crystal	space group	case	method	remark	result	experiment
Ni2Rh2Zn	I4/mmm	-	r2SCAN	-	crystallographic density D$_x$ 10.31 g/cc; decomposition energy (negative if stable) 98 meV per atom; cohesive energy E$_c$ 4.41 eV atom⁻¹; DOS at E$_F$ 1.29 per eV per atom	-
tetragonal TcAu$_2$Tl$_5$	P4/nmm, no. 129	-	r2SCAN	-	maximum local magnetic moment 2.15 μB; magnetization 0.00 T; magnitude of the spin polarisation of the Fermi-level density of states 0.00 %; energy change from FM to the most stable non-FM ordering -20 meV per magnetic atom	-
Cu15O12(AsO4)2	P-1	-	HSEsol	-	calculated energy band gap 2.0 eV	-
monoclinic MnCoGe$_2$	C2/m, no. 12	-	r2SCAN	-	net magnetic moment μ 0.0 μ_B/atom	-
monoclinic lithium hexafluoroaluminate (Li$_3$AlF$_6$)	P2$_1$/c, no. 14	-	r2SCAN0	-	net magnetic moment μ 0.0 μ_B/atom	-
trigonal Cu$_3$Sb$_2$	P3, no. 143	-	r2SCAN+rVV10	-	cell volume per atom 19 Å3/atom	-
NaBaAlWO6	F-43m	-	a learned potential, on a structure that the potential relaxed and DFT didn't	-	volume after relaxation with a machine-learning interatomic potential instead of DFT 11.48 Å3/atom; MLFF formation energy E$_{form}$ of the MLFF-optimised structure without DFT re-optimisation -2.808 eV atom⁻¹; MLP-predicted formation energy with respect to competing phases for a structure relaxed by the MLP only, without DFT 81 meV per atom	-
monoclinic tellurium dioxide (TeO$_2$)	P2$_1$/m, no. 11	-	HSE06	-	calculated minimum vertical gap between the valence and conduction bands 3.75 eV	TeO2 (alpha-TeO2 (paratellurite), P41212): smallest direct gap 3.79 eV (powder, diffuse reflectance spectroscopy)
Hf6MnCo9Si2	P-3m1	-	r2SCAN	with spin-orbit coupling	decomposition energy (negative if stable) 71 meV per atom	-
orthorhombic Pt$_4$Ge	Cmcm, no. 63	-	r2SCAN	-	crystallographic density D$_x$ 18.09 g/cc; decomposition energy (negative if stable) 162 meV per atom; cohesive energy E$_c$ 5.41 eV atom⁻¹; DOS at E$_F$ 0.54 per eV per atom	-
tetragonal MnTi$_{25}$O$_{52}$	I$\bar{4}$, no. 82	-	r2SCAN+U	-	rigidity modulus 64 GPa; Young's modulus (Y) 173 GPa	-
hexagonal Lu$_2$Fe$_9$Ga	P$\bar{6}$m2, no. 187	-	r2SCAN	-	cell volume per atom 15 Å3/atom	-
rhombohedral silver niobate (AgNbO$_3$)	R$\bar{3}$, no. 148	-	G0W0 with spin-orbit coupling	-	calculated energy band gap 3.9 eV	AgNbO3 (phase not stated): band gap 2.9 eV
orthorhombic Sr$_2$MnS$_3$	Pmn2$_1$, no. 31	-	r2SCAN	-	net magnetic moment μ 0.0 μ_B/atom	-
monoclinic Bi$_2$PoTe$_2$	C2/m, no. 12	-	r2SCAN+rVV10	-	crystallographic density D$_x$ 8.24 g/cc; decomposition energy (negative if stable) -1 meV per atom; cohesive energy E$_c$ 2.75 eV atom⁻¹	-
hexagonal Co$_5$Si$_3$	P6$_3$/mcm, no. 193	(10$\bar{1}$2) surface plane	r2SCAN	-	E$_{vac}$ − E$_F$ 4.8 eV	-
trigonal CBi$_2$	P$\bar{3}$, no. 147	-	r2SCAN+rVV10	-	E$_{form}$ 0.0 eV atom⁻¹	-
orthorhombic NbNSe	Pmmn, no. 59	-	r2SCAN+rVV10	-	cell volume per atom 19 Å3/atom	-
Co3Si	Cmcm	-	PBEsol	-	calculated energy band gap 0.0 eV	Co3Si (phase not stated): band gap 0 eV (metallic, no gap)
orthorhombic ScPtZn$_2$	Pmmn, no. 59	(102) surface plane	r2SCAN	perhaps lowered by a distortion	γ$_{surf}$ 1.4 J m-2	-
orthorhombic LiZr$_{10}$CoPd$_{10}$Pb$_{10}$	C222, no. 21	-	PBEsol	-	E$_{form}$ -0.5 eV atom⁻¹	-
orthorhombic Li$_{23}$PdTe$_{12}$	Pmm2, no. 25	-	r2SCAN	the magnetic order is undecided	net magnetic moment μ 0.0 μ_B/atom	-
SiSb4	P2/c	-	r2SCAN+rVV10	-	crystallographic density D$_x$ 5.94 g/cc; decomposition energy (negative if stable) 45 meV per atom; cohesive energy E$_c$ 3.16 eV atom⁻¹; DOS at E$_F$ 0.10 per eV per atom	-
triclinic SiAs$_2$Se$_5$	P$\bar{1}$, no. 2	-	r2SCAN+rVV10	-	calculated minimum vertical gap between the valence and conduction bands 1.61 eV	-